DFT results

At the DD-RSH-CAM level, Cd1 Pb2 S3 (space group Immm, #71) (ε_biax = +3% in the (001) plane) shows a calculated band gap of 1.13 eV.
At the hybrid DFT (HSE06) level, Hf1 O3 Sn1 (space group P21/m, #11) shows a calculated band gap of 2.45 eV.
At the SCAN0 level, Ag1 Ga4 In1 S4 Se4 (space group P-42m, #111) shows a calculated band gap of 2.15 eV.
According to AM05, Bi1 Br2 Sr2 (space group I4/mmm, #139) has a calculated band gap of 0.00 eV.
As measured, O2 Pt1 (P-3m1) has a band gap of 1.3 eV (film, optical). At the HLE16 level, O2 Pt1 (space group P63mc, #186) (ε_biax = +1% in the (0001) plane) shows a calculated band gap of 1.35 eV.
At the LDA (VWN) level, Ag2 Mg1 Te2 (space group P-3m1, #164) shows a calculated band gap of 0.34 eV.
According to hybrid DFT (HSE06), AlCo2Ga (space group Fm-3m) has a calculated band gap of 0.00 eV.
At the B1WC level, AgAlSnS4 (space group I-4) (+0.8% biaxial strain in the (001) plane) shows a calculated band gap of 2.65 eV.
At the r2SCAN+rVV10 level, RuRh4Al5 (space group P4/mmm) shows a calculated band gap of 0.00 eV.
According to hybrid DFT (HSE06), Ge3 Si3 Sn2 (space group Pm, #6) has a calculated band gap of 0.62 eV.
At the PBEsol+SOC level, ZrMn2As2 (space group I4/mmm) shows a calculated band gap of 0.00 eV.
Experiment gives unstrained MgSe (zincblende, F-43m) a band gap of 4.0 eV. According to QSGW, B1 MgSe (ε_biax = -1% in the (001) plane) has a calculated band gap of 3.55 eV.